DFT results

formula, space group, system, functional, result, observed
PtCaSi, Pnma, -, r²SCAN, ΔH_f -1.0 eV per atom, -
Bi₄PdI₂, I4/mcm, -, r²SCAN+rVV10, "degree of current spin polarization (negative when minority-spin dominated) 0.0 %; √⟨v_F²⟩ 5.34 10⁵ m/s; min. plasma freq. over all directions 1.87 eV; resistivity × mean free path (ρλ) 36.2 10⁻¹⁶ Ω m²; minimum ρλ over the transport axes 19.1 10⁻¹⁶ Ω m²; resistivity × electron MFP, worst axis 65.4 10⁻¹⁶ Ω m²", -
LaSeBr, Pnma, -, r²SCAN+rVV10, total magnetic moment per atom 0.0 Bohr magnetons per atom, -
BaRhPdPt3, P-6m2, -, r²SCAN, ΔH_f -0.4 eV per atom, -
Na2PdBr6, P-31m, -, r²SCAN+rVV10, volume per atom 30 Å³/atom, -
cristobalite-like germanium diselenide, I4̄2d, -, r²SCAN+D4, computed E_gap 1.9 eV, GeSe2 (amorphous): optical gap = 2.25 eV
hydrogen chloride (HCl), P6₃/m, element: Cl, PBE+D3, principal component of the electric field gradient at the chlorine nucleus 29.52 10²¹ V/m²; asymmetry parameter of the electric field gradient at the chlorine site 0.17; ³⁵Cl nuclear quadrupole coupling constant 58.32 MHz; ³⁵Cl nuclear quadrupole resonance frequency 29.29 MHz, -
TaNbO4Cl2, Pm, -, HSE06+D3, computed E_gap 3.3 eV, -
ZnCu₃Pd₄, Im3̄m, -, GGA-PBEsol, ΔH_f -0.3 eV per atom, -
AlGaPt, F4̄3m, "wavelength: 633, thickness: 10", r²SCAN, CIE 1976 colour parameter b* 27; CIELAB chroma C*_ab 28; solar absorption efficiency of a flat surface 19 %; visible light transmittance of a film 10 nm thick 54 %; hyperbolic bandwidth 0.00 eV; polarization-dependent reflectance difference (633 nm) 0 points, -
Ba6Pd2Si, P-62m, "wavelength: 633, thickness: 10", GGA-PBEsol, "CIELAB chroma C*_ab 5; solar absorption efficiency of a flat surface 48 %; visible light transmittance of a film 10 nm thick 32 %; hyperbolic bandwidth 0.00 eV; polarization-dependent reflectance difference (633 nm) 7 points; volume-normalized absorption cross-section of a small spherical particle in water, averaged over λ = 400–700 nm 19.5 μm² per μm³", -
MoTaS₄, Pmm2, -, r²SCAN, total magnetic moment per atom 0.0 Bohr magnetons per atom, -
Cr₂Sc₂Se₃S₃, R3, -, "r²SCAN+rVV10, averaged at 300 K", average hole effective mass 1.28 m_0, -
Cs2AgGeBr4Cl2, P4/mmm, -, r²SCAN+rVV10, total magnetic moment per atom 0.0 Bohr magnetons per atom, -
Ca2MgNi3N3, Amm2, -, r²SCAN, ΔH_f -0.6 eV per atom, -
Mg₂PI, R3̄m, -, r²SCAN, mass density 3.61 g/cc; signed distance to the hull of all other phases (positive above) 79 meV per atom; cohesive energy per atom 2.91 eV per atom, -
MgCdAs, F-43m, -, GGA-PBEsol, total magnetic moment per atom 0.0 Bohr magnetons per atom, -
indium monotelluride (InTe), P6₃/mmc, -, r²SCAN+rVV10, "m*_DOS,e 0.62 m_0; minimum directional electron effective mass 0.25 m_0; electron effective mass in the heaviest direction 0.30 m_0; interband spacing to the next-higher band at the electron band edge 0.59 eV; DOS effective mass m_d* for holes 0.48 m_0; smallest principal effective mass of holes 0.10 m_0", "InTe (tetragonal, I4/mcm): electron mass = 0.09 m_e, hole mass = 0.26 m_e"
PbLi₁₀Si₂O₁₀, C2/m, -, r²SCAN, ΔH_f -2.4 eV per atom, -
germanium arsenide (GeAs), R3m, -, HSE06, computed E_gap 0.2 eV, "GeAs (monoclinic layered, C2/m): band gap = 0.8 eV (single crystal, 77 K, scanning tunnelling spectroscopy)"
Sn₂Pd₂Mg, P4̄m2, -, GGA-PBEsol, total magnetic moment per atom 0.0 Bohr magnetons per atom, -
hexagonal Ge2Sb2Te5, P-3m1, -, r²SCAN+D4, closest approach in energy of the top valence band to the next lower band around the VBM 0.39 eV; smallest principal effective mass of holes 0.07 m_0; m_h* along the heaviest direction 0.95 m_0; vertical energy spacing from the valence band edge to the next band below 0.69 eV; conduction-band complexity factor 12.1, -
Lu2ZnSe4, Fd-3m, -, r²SCAN, optical dielectric constant 6.92, -
Hf₃B₂N₂, R3̄m, -, "PBEsol, Reuss's bound at 300 K", "B_R (300 K, PBEsol) 262 GPa", -
Mo₃AgTe₃, P6₃/m, -, r²SCAN+rVV10, mass density 7.26 g/cc; signed distance to the hull of all other phases (positive above) 72 meV per atom; cohesive energy per atom 4.25 eV per atom; density of states at the Fermi level 0.10 per eV per atom, -
Ga₂ZnP₄, P2₁, "temperature: 300, carriers: holes, doping: 19", AMSET in r²SCAN with spin-orbit coupling, Seebeck coefficient calculated with AMSET at room temperature and a hole concentration of 10¹⁹ cm⁻³ 326 μV/K, -
Rb4KF5, I4/m, -, r²SCAN, mass density 3.65 g/cc; cohesive energy per atom 3.70 eV per atom, -
NaHTeO₃, P1̄, -, HSE06, static relative permittivity 6, -
LiScPt2, Fm-3m, -, r²SCAN, total magnetic moment per atom 0.0 Bohr magnetons per atom, -
CrSeI, P4₂/mmc, -, r²SCAN+rVV10, total magnetic moment per atom 1.0 Bohr magnetons per atom, -
zinc orthotitanate (Zn₂TiO₄), Cc, -, r²SCAN, ΔH_f -2.3 eV per atom, "Zn2TiO4 (Fd-3m): formation enthalpy = -1650 kJ/mol (298 K, experimental value quoted from Kubaschewski's tables)"
Ru₂Zr, P6₃/mmc, -, r²SCAN, total magnetic moment per atom 0.0 Bohr magnetons per atom, -